DFT results

compound & space group & case & functional & result & experiment \\
\hline
CaFe5As3 & P21/m & - & r²SCAN+rVV10 & volumetric mass density 6.71 g/cm³; signed distance to the hull of all other phases (positive above) 40 meV atom⁻¹; E_coh per atom 4.33 eV/atom; density of states at the Fermi level 0.40 per eV per atom & - \\
rock-salt NaCl & - & - & r2SCAN & mean atomic volume 22.1 Å³ per atom & volume = 22.42 Å³/atom (295 K, diffraction) \\
pyrite-type manganese ditelluride & - & - & r2SCAN & heat of formation -0.41 eV/atom & formation enthalpy = -30 kcal/mol (298 K) \\
Ba2 Co1 La2 O12 Te2 & R-3 & - & r2SCAN & volumetric mass density 6.73 g/cm³; signed distance to the hull of all other phases (positive above) 1 meV atom⁻¹; E_coh per atom 5.33 eV/atom & - \\
As1 Au3 Te4 & Pmn21 & - & r²SCAN+rVV10 & mean atomic volume 29.8 Å³ per atom & - \\
(130) Ca2 Pb6 Zn3 surface & Cmcm & - & r2SCAN & surface formation energy 0.51 J/m² & - \\
olivine LiCaAsO4 & - & - & r2SCAN & magnetization M 0.00 μB/atom & - \\
HfVSi & I4/mmm & no spin & r2SCAN & heat of formation -0.76 eV/atom & - \\
Co13Ir2 & P-1 & - & r2SCAN & volumetric mass density 11.10 g/cm³; signed distance to the hull of all other phases (positive above) 21 meV atom⁻¹; E_coh per atom 5.03 eV/atom; density of states at the Fermi level 0.71 per eV per atom & - \\
RbScSe2 & R-3m & - & the relaxation of a second structure type (r²SCAN) & theoretical shift in the Kohn–Sham gap upon conversion to the chalcopyrite polymorph 1.25 eV; ΔV/V0 (original phase → chalcopyrite) 27.8 % & - \\
Ni1 Pt1 Si2 & P21/m & - & PBEsol+DMFT at 600 K with a fixed double counting, paramagnetic & theoretical paramagnetic-phase band gap from dynamical mean-field theory 0.0 eV; m*/m_band (DMFT) 1.11; linear specific-heat coefficient γ (DMFT, per f.u.) 3.8 mJ/(mol K²); largest DMFT instantaneous on-site magnetic moment (z component) 0.98 μB; largest long-lived local moment of the paramagnet along a single axis from dynamical mean-field theory 0.04 μB & - \\
Ag1 Cu2 Pr2 & Cmmm & - & r2SCAN & heat of formation -0.21 eV/atom & - \\
MgScO(BO3) & Pmc21 & - & r2SCAN & shear modulus of elasticity 74 GPa; Young's modulus (Y) 190 GPa & - \\
KBaPS4 & Pnma & - & r2SCAN & shear modulus of elasticity 9 GPa; Young's modulus (Y) 23 GPa & - \\
(221) Ga1 Ni1 Ta4 surface & P4/nbm & ISPIN = 1 & r2SCAN & surface formation energy 2.81 J/m² & - \\
C3 Nb2 Zr2 & R-3m & - & r2SCAN & incompressibility 227 GPa & - \\
FeSiB & Cmcm & (130) surface & r2SCAN & work function 4.96 eV & - \\
S1 Si1 Te1 & C2/m & - & r2SCAN & mean atomic volume 33.3 Å³ per atom & - \\
F7 Li1 Mn2 & C2/c & - & r²SCAN+DMFT at 600 K & magnetic-ion contribution to the states at the poorer edge of the DMFT gap (0 if there is no gap or a wide band sets it) 82 % & - \\
Cs1 Li2 Sb1 & Pmmn & temperature: 300, carriers: electrons, doping: 19 & strained cells' stresses (r²SCAN+rVV10) & longitudinal (P-wave) modulus fed into AMSET 32 GPa & - \\
Ca2Zn(PO4)2·2H2O & P-1 & (110) surface & r²SCAN+rVV10 & surface formation energy 0.71 J/m² & - \\
Au1 In1 Zr1 & F-43m & - & the relaxation of a second structure type (r²SCAN) & DFT band gap in the ZrBeSi-type structure 0.00 eV & - \\
Se2 Te1 Zn3 & Cc & - & HSEsol & mean atomic volume 24.1 Å³ per atom & - \\
N3 P1 Si1 & P21 & - & r2SCAN & shear modulus of elasticity 117 GPa; Young's modulus (Y) 277 GPa & - \\
Co1 Fe1 & Fd-3m & - & r²SCAN+DMFT at 600 K with a fixed double counting, paramagnetic & theoretical paramagnetic-phase band gap from dynamical mean-field theory 0.0 eV; largest DMFT instantaneous on-site magnetic moment (z component) 2.43 μB; largest long-lived local moment of the paramagnet along a single axis from dynamical mean-field theory 1.96 μB & Co1 Fe1 (phase not stated): band gap = 0 eV (metallic, no gap) \\
MnGa2 & P-1 & (101) surface & r2SCAN & surface formation energy 1.00 J/m² & - \\
Ag1 Rh2 Zn3 & Cmmm & - & r2SCAN & magnetization M 0.00 μB/atom & - \\
barium zirconium trisilicate & P-6c2 & - & diffusion Monte Carlo on cohesion (with LDA's fixed nodes) & E_coh (DMC) 6.70 eV/atom & - \\
zinc-blende ZnS & F-43m & - & AFQMC on cohesion (with the RPA's size correction) & E_coh (AFQMC) 3.21 eV/atom; relative correlation contribution to the cohesive energy 37 % & cohesive energy = 3.17 eV per atom (β, 298 K) \\
rock-salt calcium monotelluride & - & - & G0W0 with the Bethe-Salpeter equation (from r²SCAN) & lowest direct exciton energy (G0W0+BSE) 4.18 eV; binding energy of the lowest-lying singlet exciton with one-shot GW energies 0.202 eV & - \\
Ga1 Hf4 N2 & Cmcm & - & r2SCAN & magnetization M 0.00 μB/atom & - \\
(010) Mn1 O7 Sr3 Ti1 surface & Cmcm & - & r2SCAN & surface formation energy 0.68 J/m² & - \\